Simulation summary

crystal; space group; case; measured; theory; remark; CBM depth below vacuum [eV]
Sb2S3; C2/m; 2D sheet, 2L; -; PBE+D3(BJ); -; 4.8
CuInSe2; P3m1; (11-20) surface, 6.1 Å film; CuInSe2 (chalcopyrite, I-42d): electron affinity = 4.6 eV (300 K); PBE+D3(BJ); -; 4.4
hexagonal diamond (C); -; (0001) face, 6.2 Å thick hydrogen-passivated film; -; DFT-PBEsol; -; 0.9
β-Ga2O3 (001); -; 11.3 Å thin film; Ga2O3 (C2/m): electron affinity = 4 eV; DFT-PBEsol; -; 5.7
GaS; -; 2D sheet; -; HSE06@PBE; -; 3.5
AgP2BiS6; -; sheet; -; DFT-PBEsol; doubtful; 4.2
orthorhombic GeS; Pnma; 2D sheet, 3L; GeS (Pnma): electron affinity = 4.11 eV (photoemission ionisation energy minus band gap); HSE06@PBE; -; 3.3
InSb; -; (10-10) film, about 12 Å thick; -; HSEsol; -; 3.8
B1 PbSe (110); -; 17.5 Å thin film; PbSe (Fm-3m): electron affinity = 4.2 eV; DFT-r2SCAN; -; 3.8
SiO2; I41/amd; (100) surface, 3.5 Å film; SiO2 (amorphous): electron affinity = 0.9 eV (300 K, approximate); DFT-PBE; -; 3.2
InTe; P6_3/mmc; 2D sheet, 3L; -; PBE+D3(BJ); -; 4.2
AuCu3OS; R3m; (11-20) surface, 6.6 Å film; -; optB88-vdW; -; 4.5
scheelite-type LuVO4 (001); I4_1/a; 8.2 Å thin film; -; DFT-PBE; -; 4.8
HfO2 (101); P4_2/nmc; 11.9 Å thin film; HfO2 (phase not stated): electron affinity = 2.5 eV; DFT-HSE06; -; 2.0
Mo2SSe3; P2/m; 2D sheet, 1 monolayer; -; vdW-DF-cx; doubtful; 3.8
rutile GeO2 (001); P4_2/mnm; 7.2 Å thin film; -; PBEsol+D3(BJ); -; 6.3
BiSb3Se2Te4; Cm; 2D sheet, 2L; -; HSE06@PBE; doubtful; 4.2
ScInN2 (110); P4/mmm; 4.5 Å thin film; -; DFT-PBE; -; 3.4
Si (001); C2/m; 11.0 Å thick hydrogen-passivated film; -; vdW-DF-C09; -; 4.0
CuAlNCl (11-20); P3m1; 8.1 Å thin film; -; PBE+D3; -; 3.8
Ge2Si (100); Pmn2_1; 4.0 Å thick hydrogen-passivated film; -; PW91; -; 2.9
rock-salt ScN (001); -; 6.8 Å thin film; -; DFT-r2SCAN; -; 3.1
RbKCl2; P4/mmm; (110) surface, 13.1 Å film; -; HSE06@PBE; -; 1.1
MgCdSe2 (11-20); P3m1; 8.6 Å thin film; -; DFT-PBEsol; -; 4.0